{"formula": "Cd2Ga2Se5", "sg": "P2_1", "xc": "G₀W₀@HSE06", "least direct gap by G0W0 from HSE06 [eV]": 2.70, "excess of the least direct gap over the band gap by G0W0 from HSE06 [eV]": 0.00}
{"formula": "GaAl2N3", "sg": "Cm", "xc": "G₀W₀@HSE06", "least direct gap by G0W0 from HSE06 [eV]": 5.54, "excess of the least direct gap over the band gap by G0W0 from HSE06 [eV]": 0.00, "measured": "GaAl2N3 (alloy, P63mc): band gap 4.87 eV (film, optical transmittance and reflectance)"}
{"formula": "CsCu2I3", "sg": "Cmcm", "xc": "G₀W₀@HSE06", "least direct gap by G0W0 from HSE06 [eV]": 3.57, "excess of the least direct gap over the band gap by G0W0 from HSE06 [eV]": 0.00}
{"formula": "Cd3BeTe4", "sg": "I-42m", "xc": "G₀W₀@HSE06", "least direct gap by G0W0 from HSE06 [eV]": 2.50, "excess of the least direct gap over the band gap by G0W0 from HSE06 [eV]": 0.00}
{"formula": "BiAlS3", "sg": "P2_1/m", "xc": "G₀W₀@HSE06", "least direct gap by G0W0 from HSE06 [eV]": 2.34, "excess of the least direct gap over the band gap by G0W0 from HSE06 [eV]": 0.07}
{"formula": "BeWO4", "sg": "P2/c", "xc": "G₀W₀@HSE06", "least direct gap by G0W0 from HSE06 [eV]": 5.87, "excess of the least direct gap over the band gap by G0W0 from HSE06 [eV]": 0.15}
{"formula": "ordered BeSe0.5S0.5", "sg": "P-4m2", "xc": "G₀W₀@HSE06", "least direct gap by G0W0 from HSE06 [eV]": 4.59, "excess of the least direct gap over the band gap by G0W0 from HSE06 [eV]": 0.22}
{"formula": "MgGa2SnN4", "sg": "I-42m", "xc": "G₀W₀@HSE06", "least direct gap by G0W0 from HSE06 [eV]": 2.99, "excess of the least direct gap over the band gap by G0W0 from HSE06 [eV]": 0.00}
{"formula": "ordered ZnSe0.5S0.5", "sg": "R3m", "xc": "G₀W₀@HSE06", "least direct gap by G0W0 from HSE06 [eV]": 3.29, "excess of the least direct gap over the band gap by G0W0 from HSE06 [eV]": 0.00}
{"formula": "Ta2O5 (tantala)", "sg": "C2", "xc": "G₀W₀@HSE06", "least direct gap by G0W0 from HSE06 [eV]": 4.86, "excess of the least direct gap over the band gap by G0W0 from HSE06 [eV]": 0.50, "measured": "Ta2O5 (Amm2): band gap 4.0 eV (powder, diffuse reflectance)"}
{"formula": "HgGa2Se3", "sg": "P2_1/m", "xc": "G₀W₀@HSE06", "least direct gap by G0W0 from HSE06 [eV]": 2.74, "excess of the least direct gap over the band gap by G0W0 from HSE06 [eV]": 0.00}
{"formula": "RuP3", "sg": "P-1", "xc": "G₀W₀@HSE06", "least direct gap by G0W0 from HSE06 [eV]": 1.87, "excess of the least direct gap over the band gap by G0W0 from HSE06 [eV]": 0.16}
{"formula": "Sr3AlN3", "sg": "P63/m", "xc": "G₀W₀@HSE06", "least direct gap by G0W0 from HSE06 [eV]": 1.81, "excess of the least direct gap over the band gap by G0W0 from HSE06 [eV]": 0.02}